Calculated properties

orthorhombic silicon(IV) sulfide by mBJ => calculated largest energy gap near the Fermi level 3.816 eV, calculated energy of the lowest unoccupied state relative to the highest occupied state 3.816 eV
Sn4S5Se3 (R3m), point defect Ga_{Sn} (next to 4 S and 2 Se), 12.5% Ga substitution by HSE06+D3(BJ) (remark: doubtful) => calculated largest energy gap near the Fermi level 0.640 eV, net μ_spin per cell 1 μ_B, maximum spin magnetic moment on a single atom 0.244 μ_B; vs measured: undoped SnS1.25Se0.75 (alloy, P-3m1): optical gap 1.71 eV (300 K, piezoreflectance)
scheelite-type strontium molybdate(VI) by DFT-r2SCAN => calculated largest energy gap near the Fermi level 4.094 eV, calculated energy of the lowest unoccupied state relative to the highest occupied state 4.094 eV
RbLiO (P63/mmc), point defect Pb_{Li}, 1 out of 8 by LDA (VWN) (remark: doubtful: the moment doesn't fit the electron count, so bands are partly filled on this k-mesh) => calculated largest energy gap near the Fermi level 0.517 eV, calculated energy of the lowest unoccupied state relative to the highest occupied state 0.000 eV
Ga3Al4P7 (R3m), point defect V_{Ga}^{0} (site 2 of 3), cell size N_atoms = 42 by DFT (LDA) => calculated largest energy gap near the Fermi level 0.927 eV, calculated energy of the lowest unoccupied state relative to the highest occupied state 0.000 eV
ScInO3 (R-3) by DFT (LDA) => calculated largest energy gap near the Fermi level 3.147 eV, calculated energy of the lowest unoccupied state relative to the highest occupied state 3.147 eV
GeSi7C8 (P3m1) by GFN1-xTB (tight binding) => calculated largest energy gap near the Fermi level 2.527 eV, calculated energy of the lowest unoccupied state relative to the highest occupied state 2.527 eV
alpha-hexacelsian (barium aluminum silicate), point defect Ga_{Si}, 1 out of 6 by PBE+D3(BJ) => calculated largest energy gap near the Fermi level 4.856 eV, calculated energy of the lowest unoccupied state relative to the highest occupied state 0.000 eV